Calculated properties

When ordered SnS1.5Se0.25Te0.25 (space group R3m, No. 160) (strained +5.4% in shear between [11-20] and [0001]) is calculated with r2SCAN, the strain energy is 6.073 meV atom⁻¹ and the τ is 1.413 GPa.

When Hf3Au5 (space group P4/mmm, No. 123) is calculated with PBEsol, the mean atomic volume is 18.1 Å³ per atom.

We ran r2SCAN on Ag9Li (space group Pmmm, No. 47) (in the unit cell of Ag9Cu) (remark: doubtful: the k-mesh, or the interpolation on it, may be too coarse) and found that its density of states N(E) averaged over approximately EF ± 0.2 eV is 0.249 states/eV per atom.

We ran PBEsol on AgMnTiS4 (space group Imma, No. 74) and found that its softest optical mode frequency at q = 0 (negative if unstable) is 61.01 cm-1.

When Ru2NiAl4 (space group R-3m, No. 166) is calculated with MACE-MPA-0 (machine-learned potential), the mean atomic volume is 14.4 Å³ per atom.

When In2CaGe (space group Fm-3m) is calculated with vdW-DF-C09, the softest optical mode frequency at q = 0 (negative if unstable) is 91.54 cm-1.

When Sr2La2NiW2O12 (space group R-3m) (at 10 GPa) is calculated with HSE06, the largest local magnetic moment (spin contribution) is 1.685 μB. In experiments on Sr2La2NiW2O12 (R-3) at ambient pressure, the ordered moment is 1.84 μB (for Ni, 1.7 K, neutron powder diffraction).

When KS8 (space group C2/m, No. 12) (pressure: 1.5 GPa) is calculated with PET-OMAD-S (machine-learned potential), the mean atomic volume is 23.8 Å³ per atom.